Lu2Y2AgAu3 (I-4m2)
functional: r2SCAN
bulk modulus: 93 GPa

IrDySb (P-62m, No. 189)
functional: PBE
mass density: 12.34 g/cm³
decomposition energy ΔEd (compound minus competing phases): 22 meV per atom
density of states at the Fermi level: 0.60 per eV per atom

Hg3Ca (P6_3/mmc, No. 194)
functional: r2SCAN
mass density: 10.88 g/cm³
decomposition energy ΔEd (compound minus competing phases): -36 meV per atom
density of states at the Fermi level: 0.38 per eV per atom

Cs5NaSe3 (Amm2)
functional: r2SCAN+rVV10
E_form: -1.30 eV atom⁻¹

LaRb2Br5 (Pnma, No. 62)
functional: HSEsol
theoretical bandgap energy: 5.38 eV

BrF3 (Cmc21)
functional: AFQMC on cohesion (with the RPA's size correction)
AFQMC atomization energy per atom: 1.81 eV atom⁻¹
ratio of the correlation contribution to the total cohesive energy: 98 %

MnSiF6 (P6_3/m, No. 176), transition: Néel
functional: r2SCAN+U fit to orders, mean field
mean-field T_N from exchange constants fitted to magnetic orderings: 2 K

Li2FeBr4 (Cmmm)
functional: r2SCAN
theoretical bandgap energy: 0.43 eV

KFeO2 (I-42d)
functional: r2SCAN+U+rVV10
V/N: 15.4 Å3/atom
experimental value: KFeO2 (Pbca): volume 15.55 Å³/atom (diffraction)

PbNaCsO3 (C2/c, No. 15)
functional: r2SCAN+rVV10
E_form: -1.44 eV atom⁻¹

ZnNa2H4 (P-42_1c, No. 114)
functional: r2SCAN
E_form: -0.22 eV atom⁻¹

Eu2Ba2Sb2O (I4/mmm, No. 139)
functional: r2SCAN+rVV10
V/N: 31.5 Å3/atom

Be2P2O7 (C2/m, No. 12)
functional: r2SCAN+rVV10
E_form: -2.64 eV atom⁻¹

BaSi2O2N2 (Cmc21)
functional: PBE
mass density: 4.41 g/cm³
decomposition energy ΔEd (compound minus competing phases): -3 meV per atom
crystal binding energy relative to isolated atoms: 6.00 eV atom⁻¹

Nd4O5Te (I-4, No. 82)
functional: PBE
mass density: 6.81 g/cm³
decomposition energy ΔEd (compound minus competing phases): 77 meV per atom

palmierite-type Mo2PbRb2O8
functional: r2SCAN
V/N: 17.7 Å3/atom

YPtSn (P63mc)
functional: r2SCAN
E_form: -1.11 eV atom⁻¹

Mn5PtGa3 (C2/m)
functional: r2SCAN
E_form: -0.33 eV atom⁻¹

PtMn2 (I4/mmm, No. 139)
functional: r2SCAN
mass density: 11.31 g/cm³
crystal binding energy relative to isolated atoms: 4.58 eV atom⁻¹
density of states at the Fermi level: 0.624 per eV per atom

PtC2O2Cl2 (P-1, No. 2)
functional: r2SCAN+D4
V/N: 20.4 Å3/atom

ScSrCl5 (P2_12_12_1, No. 19)
functional: r2SCAN
net magnetic moment μ: 0.00 μ_B/atom

Zr2SbP (P6_3/mmc, No. 194)
functional: r2SCAN
mass density: 6.53 g/cm³
crystal binding energy relative to isolated atoms: 5.62 eV atom⁻¹
density of states at the Fermi level: 0.249 per eV per atom

CHP (I4mm, No. 107)
functional: r2SCAN+D4
mass density: 1.24 g/cm³
decomposition energy ΔEd (compound minus competing phases): 938 meV per atom

monoclinic KClO3
functional: vdW-DF-cx
mass density: 2.32 g/cm³
decomposition energy ΔEd (compound minus competing phases): 68 meV per atom
experimental value: density 2.338 g/cm³ (monoclinic, 293 K)

Y2TlCsTe4 (P2/m, No. 10)
functional: HSE06
theoretical smallest valence-to-conduction band separation at the same k-point: 1.81 eV

Ce2Mn9Fe8 (R-3m)
functional: r2SCAN
V/N: 15.0 Å3/atom

IrCoFe2 (P4/mmm, No. 123)
functional: r2SCAN+rVV10
net magnetic moment μ: 2.27 μ_B/atom

BeB2C2 (Cc)
functional: the RPA on the volume (on PBEsol's orbitals)
V_RPA: 7.87 Å3/atom

KReO4 (I41/a)
functional: DD-RSH-CAM with spin-orbit coupling
theoretical minimum direct energy gap less the fundamental gap with the dielectric-dependent range-separated hybrid DD-RSH-CAM: 0.00 eV

Ge2V3O10 (P4_2/mnm, No. 136)
functional: r2SCAN+U
net magnetic moment μ: 0.00 μ_B/atom

MnGeTe2 (R-3m, No. 166)
functional: r2SCAN+rVV10
net magnetic moment μ: 0.00 μ_B/atom

Co3Li2Na3N3 (P-62m, No. 189)
functional: r2SCAN
G: 39 GPa
Young's modulus: 97 GPa